* CdZn3S3Se in R3m: DFT (PBEsol) (remark: without LO-TO splitting) top zone-centre optical mode 307 cm^-1
* LiCuHgSnS4 in I-4: MACE-MPA-0 (machine-learned potential) (remark: without LO-TO splitting) top zone-centre optical mode 356 cm^-1
* ordered PbGe0.5Sn0.5 in P3m1, biaxially strained by -2.4% in the (0001) plane: DFT (PBEsol) (remark: without LO-TO splitting) top zone-centre optical mode 184 cm^-1
* Ir5Ni in P4/mmm, biaxially strained by +1% in the (110) plane: DFT (r2SCAN) (remark: without LO-TO splitting) top zone-centre optical mode 240 cm^-1
* ScAlWO6 in P-31c: BEEF-vdW (remark: without LO-TO splitting) top zone-centre optical mode 787 cm^-1
* Y2SeO5 in Aem2, lattice parameters set to Bi2SeO5 values: r2SCAN+D3(BJ) (remark: without LO-TO splitting) top zone-centre optical mode 821 cm^-1
* gamma′-TiCo3, biaxially strained by +0.75% in the (001) plane: SOGGA (remark: without LO-TO splitting) top zone-centre optical mode 303 cm^-1
* gadolinium tantalate (GdTaO4) in P2/c, strained +1.5% in shear between [010] and [100]: DFT (r2SCAN) (remark: without LO-TO splitting) top zone-centre optical mode 808 cm^-1
* ordered Cd0.75Zn0.25Se in R3m: SevenNet-0 (machine-learned potential) (remark: without LO-TO splitting) top zone-centre optical mode 202 cm^-1
* CaPt3Ga4 in P4/mmm: hybrid DFT (HSE06) (remark: without LO-TO splitting) top zone-centre optical mode 205 cm^-1
* Cs3Au2I in Immm: DFT (r2SCAN) (remark: without LO-TO splitting) top zone-centre optical mode 84 cm^-1
* delafossite ScCuO2 in R-3m, -2.4% strain along the [1-100] axis, no transverse cell relaxation: DFT (PBEsol) (remark: without LO-TO splitting) top zone-centre optical mode 709 cm^-1
* Pt2Au3 in R-3m: EAM (force field) (remark: without LO-TO splitting) top zone-centre optical mode 153 cm^-1
* TiRuNiAl in F-43m: DFT (LDA) (remark: without LO-TO splitting) top zone-centre optical mode 333 cm^-1
* Cs2PtF2Br2 in Pmm2: DFT (PBEsol) (remark: without LO-TO splitting) top zone-centre optical mode 448 cm^-1
* SrPtTeO6 in P312, -1.5% biaxial strain in the (0001) plane: DFT (r2SCAN) (remark: without LO-TO splitting) top zone-centre optical mode 683 cm^-1
* LiRh2Mg in Fm-3m: GAM (remark: without LO-TO splitting) top zone-centre optical mode 419 cm^-1
* YAuO2 in R-3m: MACE-MPA-0 (machine-learned potential) (remark: without LO-TO splitting) top zone-centre optical mode 620 cm^-1
* TiCr2 in Fd-3m, biaxially strained by -3% in the (001) plane: DFT (r2SCAN) (remark: without LO-TO splitting) top zone-centre optical mode 433 cm^-1
* wolframite InTaO4 in P2/c, +0.5% biaxial strain in the (001) plane: DFT (PBEsol) (remark: without LO-TO splitting) top zone-centre optical mode 795 cm^-1; vs measured: unstrained InTaO4 (P2/c): highest zone-centre phonon = 829 cm⁻¹ (powder, Raman scattering)
* L10 VIr, biaxially strained by +1% in the (100) plane: MACE-MPA-0 (machine-learned potential) (remark: without LO-TO splitting) top zone-centre optical mode 204 cm^-1
* AgNi4Zn5 in P4/mmm: MACE-MPA-0 (machine-learned potential) (remark: without LO-TO splitting) top zone-centre optical mode 221 cm^-1
* MgZn7S4Se4 in P3m1: DFT (r2SCAN) (remark: without LO-TO splitting) top zone-centre optical mode 391 cm^-1
* VAl2 in Cmmm: HSE12s (remark: without LO-TO splitting) top zone-centre optical mode 410 cm^-1
* Al5P2AsSb2 in R3m: DFT (PBEsol) (remark: without LO-TO splitting) top zone-centre optical mode 433 cm^-1
* LiMgTlO3 in Imm2: DFT (PBEsol) (remark: without LO-TO splitting) top zone-centre optical mode 556 cm^-1
* Ti4AuAg in P4/mmm: DFT (PBEsol) (remark: without LO-TO splitting) top zone-centre optical mode 302 cm^-1
* ordered ScSb0.2P0.8 in Immm, lattice parameters set to Y5SbP4 values: DFT (r2SCAN) (remark: without LO-TO splitting) top zone-centre optical mode 276 cm^-1
* CaClI in C2/m, uniaxially strained by -3% along [001]: HSE06+D3 (remark: without LO-TO splitting) top zone-centre optical mode 245 cm^-1
* Sr2NiCuSb2 in P-6m2: hybrid DFT (HSE06) (remark: without LO-TO splitting) top zone-centre optical mode 205 cm^-1
* lead diselenide (PbSe2) in I4/mcm, under 0.5 GPa: DFT (r2SCAN) (remark: doubtful: the k-mesh, or the interpolation on it, may be too coarse; without LO-TO splitting) top zone-centre optical mode 272 cm^-1
* 27R-SiC in R3m, -2% uniaxial strain along [0001]: DFT (r2SCAN) (remark: without LO-TO splitting) top zone-centre optical mode 995 cm^-1; vs measured: unstrained SiC (3-layer polytype, F-43m): highest zone-centre phonon = 795 cm⁻¹ (Raman)